Computed values

RPBE run on Ba2MnSnO6 (P-3m1, #164) finished: total magnetic moment per atom = 0.30 μ_B/atom
PBEsol run on Ba2ZrPbO6 (Fm-3m, #225), -1.5% isotropic strain within the (111) plane finished: computed bandgap = 2.50 eV
CHGNet 0.3.0 (machine-learned potential) run on CsCl-type CoSi (Pm-3m, #221), at the lattice parameters of CoAl finished: modulus of rigidity (Hill average) = 17.29 GPa, Young's modulus (Voigt–Reuss–Hill average) = 49.78 GPa, stiffness matrix element C11 = 146.4 GPa, stiffness matrix element C12 = 131.3 GPa, stiffness matrix element C44 = 29.83 GPa, Poisson's ratio (Voigt–Reuss–Hill average) = 0.439
PBE run on NdLaCo10 (Pmmm), -1% biaxial strain in the (100) plane finished: volume per atom = 14.1 Å³/atom
HSE06@PBE run on Sr2SbNbO6 (Pmm2, #25) finished: computed min. direct gap = 2.327 eV
PBE run on HfTiGeSi3 (C2), -2.4% biaxial strain in the (010) plane finished: longest Ge bond length in the first coordination shell = 3.326 angstrom, perpendicular strain ε_⊥ along the (010) normal = 0.722 %
PBEsol run on cubic perovskite SrNbO3 finished: unit cell dimension a = 4.019 angstrom, theoretical density = 5.846 g/cm^3, average nearest-neighbour interatomic distance = 2.176 angstrom, shortest O–neighbor distance in the first coordination shell = 2.009 angstrom, longest O bond length in the first coordination shell = 2.009 angstrom; vs experiment: a = 4.02 Å (cubic perovskite)
HSEsol run on In2GaSb3 (Cm, #8) (remark: doubtful: the step to a band edge, which was taken from another method's bands, may not hold here) finished: computed bandgap = 0.00 eV
r2SCAN run on MgZnSe2 (P3m1), +2.25% uniaxial strain along [11-20] finished: volume per atom = 24.7 Å³/atom
LDA run on BiMnS3 (C2/m, #12) (remark: doubtful: it includes the strain energy of another functional's geometry) finished: enthalpy of formation = -0.41 eV/atom
HSE06@PBE run on Zn2GeSiN4 (Pc, #7), -1.5% isotropic strain within the (010) plane finished: computed min. direct gap = 4.428 eV
PBE run on NbSiC2 (P3m1, #156), -0.8% isotropic strain within the (0001) plane finished: electronic density of states near the Fermi level (within about 0.2 eV) = 0.264 states/eV per atom, total energy per atom referenced to zero strain = 1.905 meV/atom, average in-plane normal stress (+ tensile, − compressive) = -2.956 GPa
PBE run on AlGa2N3 (P-3m1, #164) finished: modulus of rigidity (Hill average) = 154.7 GPa, Young's modulus (Voigt–Reuss–Hill average) = 377.2 GPa, stiffness matrix element C11 = 487.1 GPa, stiffness matrix element C12 = 116.2 GPa, stiffness matrix element C13 = 68.84 GPa
PBE run on KAgH2O2 (Pm, #6) finished: theoretical density = 3.471 g/cm^3, average nearest-neighbour interatomic distance = 1.483 angstrom, unit cell dimension a = 3.256 angstrom, cell length b = 4.085 angstrom, c-axis length = 6.703 angstrom, lattice parameter β (conventional cell) = 103.7 °
Stillinger-Weber (force field) run on HgZnS2 (P3m1, #156) finished: wavenumber of the lowest-lying optical phonon at the Brillouin zone centre (negative if imaginary) = 74.46 cm-1
PBE run on InGaAsBi (Pmm2, #25), +2.4% isotropic strain within the (100) plane finished: volume per atom = 32.3 Å³/atom